First-principles data

211 MAX phase Ta2AlC; r2SCAN; shear modulus: 129 GPa; Young's modulus: 321 GPa [measured: shear modulus = 121 GPa (polycrystal, experiment), Young's modulus = 292 GPa (polycrystal, experiment)]